3R-Lu2CCl2 (pressure: 1 GPa) was studied in HSE06+D3, where its (V − V0)/V0 equals -3.015 %.
Within SevenNet-l3i5 (machine-learned potential), Mo2WCo5Ni4 (space group Pmm2, No. 25) is found to have an enthalpy of formation of -0.05 eV per atom.
Within hybrid DFT (HSE06), Ni3Co (space group P63/mmc, No. 194) (biaxial ε∥ = -2.4%, (0001) plane) is found to have a density of states N(E) averaged over approximately EF ± 0.2 eV of 0.376 states/eV per atom, a near-EF spin polarization of -52.03 % and a maximum local spin moment of 2.306 Bohr magnetons. Experimentally, unstrained Ni3Co (alloy, Fm-3m) has an ordered moment of 1.9 μB (for Co, neutron diffuse scattering).
Within PET-OMat-S (machine-learned potential), WNb2Co (space group R-3m, No. 166) (remark: without LO-TO splitting) is found to have a top zone-centre optical mode of 232 cm⁻¹.
Within DFT (r2SCAN), La7YO12 (space group Pm, No. 6) (pressure: 12 GPa) is found to have a longest Y–X distance (X = first-shell neighbor) of 2.535 angstrom and a (V − V0)/V0 of -8.023 %.
Within DFT (PBEsol), La2Cu4GeSb3 (space group P-4m2) is found to have a lowest zone-center optical phonon frequency (negative if imaginary) of -36.09 cm⁻¹.
Y2SiWO8 (space group I-4, No. 82) was studied in DFT (PBEsol), where its atomic volume equals 11.5 Å3/atom.
Hf2VSe3Te3 (space group P3m1, No. 156) (at the lattice parameters of Hf2TaSe3Te3) was studied in r2SCAN+rVV10, where its mean NN distance equals 2.710 angstrom and its average nearest-neighbor distance at the 6-coordinate V site equals 2.658 angstrom.
zinc-blende CdS (space group F-43m, No. 216) (+3% strain along [110], no Poisson relaxation) was studied in DFT (LDA), where its calculated band gap equals 0.84 eV. In the lab, unstrained CdS (sphalerite, F-43m) shows a band gap of 2.42 eV (298 K).
Sr2Si3 (space group Cmcm, No. 63) (biaxial ε∥ = +2.4%, (001) plane) was studied in PET-OMat-S (machine-learned potential), where its atomic volume equals 25.5 Å3/atom.
BiAlO3 (space group Pcca) was studied in DFT (PBEsol), where its incompressibility equals 96 GPa.
Within SevenNet-0 (machine-learned potential), ZnO (space group Pm-3m, No. 221) is found to have an atomic volume of 9.7 Å3/atom. In experiments on ZnO (P63mc), the volume is 11.80 Å³/atom (diffraction).